Simulation summary

* Mn-Ir-Co-Pb compound MnIrCoPb (space group F-43m): MS0 enthalpy of formation 0.0 eV per atom
* HfNb2MoAs4 (space group Pmm2): PET-OMAD-S (machine-learned potential) enthalpy of formation -0.7 eV per atom
* C6H12Se2 (space group P-1): r2SCAN+D3(BJ) enthalpy of formation -0.1 eV per atom
* HAlSO5 (space group C2/c): PBEsol+D3(BJ) (remark: doubtful: it includes the strain energy of another functional's geometry) enthalpy of formation -2.0 eV per atom
* Rb5AgO2S (space group P4/mmm): hybrid DFT (HSE06) enthalpy of formation -0.9 eV per atom
* Pt-Ag-In compound Pt2AgIn4 (space group R-3m): DFT (r2SCAN) enthalpy of formation -0.4 eV per atom
* Hg8SeS3Te4 (space group C2): LAK (remark: doubtful: it includes the strain energy of another functional's geometry) enthalpy of formation 0.0 eV per atom
* Hf2OsSi2 (space group C2/m): DFT (r2SCAN) (remark: doubtful: it includes the strain energy of another functional's geometry) enthalpy of formation -0.8 eV per atom
* ScIrNiGe2 (scandium iridium nickel germanide) (space group I-4m2): SevenNet-0 (machine-learned potential) enthalpy of formation -0.6 eV per atom
* Ta3WC4 (tantalum tungsten carbide) (space group Pm-3m): optB88-vdW enthalpy of formation -0.5 eV per atom
* MgCd3Se2Te2 (space group P3m1): PET-OMat-S (machine-learned potential) enthalpy of formation -0.6 eV per atom
* HfZr2S3Se3 (space group R3): PET-MAD-S 1.6+D3(BJ) (machine-learned potential) enthalpy of formation -1.7 eV per atom
* BaRuPF (space group P4/nmm): DFT-PBEsol enthalpy of formation -2.1 eV per atom
* FeIr2Al4 (space group P42/mmc): BEEF-vdW enthalpy of formation -0.6 eV per atom
* AgAuS (silver gold sulfide) (space group Ima2), P1 order with 50% unlike pairs: optB88-vdW (remark: doubtful: it includes the strain energy of another functional's geometry) enthalpy of formation 0.0 eV per atom
* Ag2ZnSnS4 (silver zinc tin sulfide) (space group P-42m), P-42m order with 33% unlike pairs: LAK (remark: doubtful: it includes the strain energy of another functional's geometry) enthalpy of formation -0.4 eV per atom
* Y4LuP5 (yttrium lutetium phosphide) (space group I4/m): OFR2 enthalpy of formation -1.8 eV per atom
* B2 NiHf (space group Pm-3m): hybrid DFT (HSE06) (remark: doubtful: it includes the strain energy of another functional's geometry) enthalpy of formation -0.4 eV per atom; vs observed: NiHf (Cmcm): formation enthalpy = -96.6 kJ/mol (298 K, direct synthesis calorimetry)
* CdZr3O (space group Cmcm): r2SCAN+D3(BJ)-ATM enthalpy of formation -1.3 eV per atom
* Sc4P2Se3 (space group C2/m): SevenNet-0 (machine-learned potential) enthalpy of formation -1.5 eV per atom
* BaFe2Ga5 (space group Immm): DFT (r2SCAN) enthalpy of formation -0.2 eV per atom
* Ta2NbMo3 (space group I4/mmm), I4/mmm order with 56% unlike pairs: PET-OMat-S (machine-learned potential) enthalpy of formation -0.2 eV per atom
* Co-Ni-Cu compound Co3Ni2Cu2 (space group R3m): PET-OMat-S (machine-learned potential) enthalpy of formation 0.0 eV per atom
* In5AlSb3As3 (space group P3m1): DFT (r2SCAN) enthalpy of formation -0.3 eV per atom